Cd₄SSe₃ [Pm], +0.8% biaxial strain in the (001) plane / GW (G₀W₀@HSE06) / computed E_g (direct): 1.696 eV
InGa₂PSb₂ [Cm] / r2SCAN (remark: doubtful: the gap is so narrow that the bands may be crossed or inverted) / computed E_g (direct): 0.118 eV
In2SnSe4 [C2/m] / HSE06 / computed E_g (direct): 1.025 eV
MgCd₂S₃ [P3̄m1] / PBEsol / computed E_g (direct): 1.410 eV
GaInF₄ [C2/c] / HSE03+SOC / computed E_g (direct): 3.032 eV
CsSiS₃ [P1̄], +1.5% uniaxial strain along [100] / PBEsol / computed E_g (direct): 2.453 eV
chalcopyrite ZnSiN₂ / DD-RSH-CAM / computed E_g (direct): 5.557 eV
Y₂Se₃ [Fddd], on the lattice of Y2S3 / HSE06 / computed E_g (direct): 1.675 eV
Ga₅AlP₄Sb₂ [Pmm2], -0.75% biaxial strain in the (001) plane / B1WC / computed E_g (direct): 1.107 eV
InGaAlP3 [P63mc] / RS-DDH / computed E_g (direct): 1.805 eV
chalcostibite CuSbS₂ [Pnma], -0.5% biaxial strain in the (001) plane / r2SCAN0 / computed E_g (direct): 2.499 eV [experiment: unstrained CuSbS2 (orthorhombic chalcostibite, Pnma): smallest direct gap 1.41 eV (powder, UV-VIS-NIR diffuse reflectance)]
MgSnPbTe₃ [Imm2] / HSE06 / computed E_g (direct): 1.225 eV
half-Heusler LiMgSb / GW (G₀W₀@PBE) / computed E_g (direct): 2.634 eV
Ca₂SnGeTe₄ [P2/m] / HSE06 / computed E_g (direct): 1.588 eV
Ba3CaFe2O9 [P-3m1] / HSE06 / computed E_g (direct): 2.268 eV / maximum spin magnetic moment on a single atom: 2.705 μ_B
AgAcPH [P4/nmm] / HSE06 / computed E_g (direct): 0.584 eV
Pb2SnSSe2 [I4mm] / HSE06 / computed E_g (direct): 0.488 eV / reciprocal of the direction-averaged inverse hole effective mass: 0.252 m_e
In₂Ga₂STe₃ [P3m1], -3% biaxial strain in the (0001) plane / TASK / computed E_g (direct): 1.697 eV
CaSiN₂ [I4̄2d] / DD-RSH-CAM / computed E_g (direct): 6.402 eV [experiment: CaSiN2 (orthorhombic, Pbca): optical gap 4.16 eV (powder, diffuse reflection spectrum)]
CsICl2 [P63/mmc] / HSE06 / computed E_g (direct): 3.604 eV
Mg3HgS4 [P-43m], at 4 GPa / evGW@r2SCAN / computed E_g (direct): 4.061 eV
Ba4Hf3O10 [I4/mmm], +1.5% shear strain between [100] and [001] / DD-r2SCANH+SOC / computed E_g (direct): 6.217 eV
CdZn₂S₃ [I4̄m2], +3% biaxial strain in the (001) plane / evGW0@r2SCAN / computed E_g (direct): 2.944 eV
In₄AlAs₄Sb [R3m] / B1WC / computed E_g (direct): 0.393 eV